DFT results

crystal & space group & system & method & remark & top optical phonon [cm⁻¹] & experiment \\
\hline
NiB2 & Pmmn & - & GGA-PBEsol & without LO-TO splitting & 885 & - \\
Au2B & P63/mmc, #194 & - & HSE06 hybrid DFT & without LO-TO splitting & 400 & - \\
Pd3Cu5 & Cmmm, #65 & - & SevenNet-0 (machine-learned potential) & without LO-TO splitting & 218 & - \\
Zr4NiCu3 & P4/mmm, #123 & - & PET-OMat-S (machine-learned potential) & without LO-TO splitting & 189 & - \\
AgAlCl3Br & P1, #1 & - & GGA-PBEsol & without LO-TO splitting & 473 & - \\
K2AgIrCl6 & P-3m1 & - & r2SCAN meta-GGA & without LO-TO splitting & 318 & - \\
MgCo & P4/mmm, #123 & - & HSEsol & without LO-TO splitting & 294 & - \\
Fe4Co5 & I4/mmm, #139 & - & r2SCAN meta-GGA & doubtful: it relaxed to a cell whose proportions differ from the given one's by over 8%; without LO-TO splitting & 281 & - \\
SnGe5S2Te4 & Cm, #8 & -2% uniaxial strain parallel to [100] & r2SCAN meta-GGA & doubtful: the cells may differ in a second way, such as a distortion that only some of them made, so their differences needn't come from the stated change; without LO-TO splitting & 269 & - \\
MgPtO3 & Cmcm, #63 & - & PET-OMat-S+D3(BJ) (machine-learned potential) & without LO-TO splitting & 688 & - \\
Ca2CuO3 & Immm & -3% uniaxial strain along [100] & optB88-vdW & without LO-TO splitting & 619 & unstrained Ca2CuO3 (Immm): highest zone-centre phonon = 670 cm⁻¹ (powder, FTIR transmission) \\
Sc3HfZr2Ni6 & C2/m, #12 & -1% (001) biaxial strain & GGA-PBEsol & without LO-TO splitting & 252 & - \\